Calculated properties

Crystal	Space group	Case	Theory	Result	experimental value
TeS2O8	C2/c	-	r2SCAN+rVV10	formation enthalpy -1.22 eV per atom	-
TaO2	C2/m, no. 12	-	r2SCAN+rVV10	D_calc 8.81 g cm⁻³; formation energy with respect to competing phases 132 meV atom⁻¹; cohesion energy 7.48 eV per atom	TaO2 (phase not stated): density = 10 g/cm³ (tetragonal)
(101)-oriented CuZn2Au3Si2Te8 surface	P-4, no. 81	-	DFT (r2SCAN)	γ_surf 0.22 J/m2	-
Y4ON3	R-3m	-	DFT (r2SCAN)	calculated E_g 0.00 eV	-
TlCuHfTe3	P21/m, no. 11	temperature: 300	r2SCAN+rVV10	κ_L along the highest-κ direction at 300 K (r2SCAN, BTE) 0.86 W/(m K); isotope-pure κ_ph at T = 300 K, averaged over directions (BTE, r2SCAN) 0.53 W/(m K); 4-phonon to total scattering rate ratio for heat-carrying modes (phonon BTE, r2SCAN, 300 K) 28.1 %; Λ_50 at 300 K (phonon BTE, r2SCAN) 4.9 nm; lattice thermal conductivity along the a axis at 300 K from the Boltzmann transport equation with r2SCAN 0.27 W/(m K); lattice contribution to the thermal conductivity along b at 300 K (Boltzmann transport, r2SCAN meta-GGA) 0.86 W/(m K)	-
Rb2MgI2Cl2	I4/mmm, no. 139	-	r2SCAN+rVV10	formation enthalpy -1.94 eV per atom	-
RbBiO2	Pbcm	-	a fit to the RPA's screening (on r2SCAN's bands)	screening wavenumber 1.25 Å⁻¹	-
Cu2MoO4	P2/c	-	r2SCAN+U	modulus of rigidity 27 GPa; tensile modulus 73 GPa	-
AlN	P63mc	-	hybrid DFT (HSE06)	calculated E_g 2.74 eV	AlN (wurtzite, P63mc): band gap = 6.0 eV (300 K)
GaAl4N5	R3m, no. 160	-	hybrid DFT (HSE06)	net spin moment 0.00 μ_B/atom	-
ScAlCO	P63mc	-	r2SCAN+rVV10	atomic volume 11.5 Å3/atom	ScAlCO (R-3m): volume = 11.55 Å³/atom (293 K, diffraction)
K13Sr6O6	P4/mmm, no. 123	-	DFT (r2SCAN)	calculated E_g 0.00 eV	-
MoAlGe	P3112	-	DFT (r2SCAN)	D_calc 7.23 g cm⁻³; formation energy with respect to competing phases -12 meV atom⁻¹; density of states at the Fermi level 0.66 per eV per atom	-
Cs3YBi2	Ibam, no. 72	-	DFT (r2SCAN)	net spin moment 0.00 μ_B/atom	-
NaLi4F5	R-3m, no. 166	-	DFT (r2SCAN)	D_calc 2.77 g cm⁻³; formation energy with respect to competing phases 26 meV atom⁻¹; cohesion energy 4.27 eV per atom	-
Y4N3	I-43m	-	DFT (PBEsol)	atomic volume 16.8 Å3/atom	-
TiVMoB6	P6mm, no. 183	-	DFT (r2SCAN)	atomic volume 8.3 Å3/atom	-
cubic perovskite SrSiO3	-	-	DFT (r2SCAN)	κ_L along the highest-κ direction at 300 K (r2SCAN, BTE) 17.06 W/(m K)	-
Ti4BCS2	P-3m1, no. 164	spin-orbit: if heavy	phonons alone in r2SCAN, at 300 K	r2SCAN electron-phonon resistivity at 300 K, SOC-corrected where applicable 29.02 μΩ cm; conduction-electron mean free path at 300 K calculated with r2SCAN plus any correction for spin-orbit interaction 6.4 nm	-
Hf4IrPt3Sn4	P-43m, no. 215	-	DFT (r2SCAN)	atomic volume 21.3 Å3/atom	-
L21 ScCu2Al	-	-	DFT (PBEsol)	net spin moment 0.00 μ_B/atom	-
(101)-oriented BiScO4 surface	P2/c, no. 13	-	DFT (r2SCAN)	ionization potential 6.00 eV	-
Li5BaYHgSb4	P3m1	-	r2SCANh	atomic volume 24.2 Å3/atom	-
CaPo	Fm-3m	-	DFT (PBEsol)	D_calc 6.14 g cm⁻³; formation energy with respect to competing phases -350 meV atom⁻¹	density = 6.04 g/cm³ (halite type)